DFT results

Cu₂GaAlSe₄ (I4̄, #82), -1.5% axial strain in the [100] direction by PBE => mean electron mass 0.08 m_e
WMoS₄ (P6̄m2, #187), biaxial ε∥ = +3%, (0001) plane by GW (G₀W₀@PBE) => computed band gap 0.94 eV; vs measured: unstrained WMoS4 (alloy, P63/mmc): band gap 1.4 eV (photoluminescence at ambient conditions)
TeCrO6 (Pm) by PET-OMAD-S+D3(BJ) (machine-learned potential) => bulk modulus 39 GPa
Ga3AlN4 (Cm), +1.5% uniaxial strain along [001] by PBEsol => hole mass (harmonic mean over directions) 0.481 m_e, energy relative to the unstrained cell 2.235 meV/atom, uniaxial stress, positive in tension 4.410 GPa
Nb₂S₃Se (P3m1, #156) by PET-OMat-S (machine-learned potential) (remark: doubtful: it includes the strain energy of another functional's geometry) => energy of formation -0.97 eV/atom
KLaZr2O6 (Amm2) by PBEsol (remark: doubtful) => mean electron mass 0.72 m_e
Sn₆Ge₃Si (R3m, #160), biaxial ε∥ = +0.8%, (0001) plane by MACE-MPA-0 (machine-learned potential) => energy relative to the unstrained cell 0.902 meV/atom, mean in-plane stress, positive in tension 0.592 GPa
cadmium sulphide (CdS) (P3m1, #156) by PBEsol => mean electron mass 0.12 m_e; vs measured: CdS (P63mc): electron mass 0.2 m_e (300 K)
Hf₃V₂Se₆Te₄ (P3m1, #156) by PBE+D3(BJ) => density of states within about 0.4 eV of the Fermi level 0.433 states/eV per atom, spin polarisation near the Fermi level 42.64 %, largest spin moment on one atom 1.248 μB
TaNb (Cmmm, #65), at the lattice parameters of TaMo by PBEsol => bulk modulus 254 GPa
CaSrTi2O6 (Pmm2) by PBEsol => computed smallest direct gap 2.320 eV
Rb4VSbO5 (Cm) by r2SCAN => largest spin moment on one atom 0.000 μB
Ga₃LuO₆ (R3, #146) by MACE-MPA-0 (machine-learned potential) => volume 10.8 Å³/atom
Fe₂CoPd (P4/mmm, #123) by EAM (force field) => shear modulus (Hill average) 49.87 GPa, Young's modulus (Hill average) 135.3 GPa, elastic constant C11 186.4 GPa, elastic constant C12 142.7 GPa, elastic constant C13 142.2 GPa, elastic constant C33 190.6 GPa
SiGe (R-3m) by PBE => volume 22.1 Å³/atom
LuNi₂Si₂ (I4/mmm, #139), biaxial ε∥ = -3%, (001) plane by optB88-vdW => volume 14.1 Å³/atom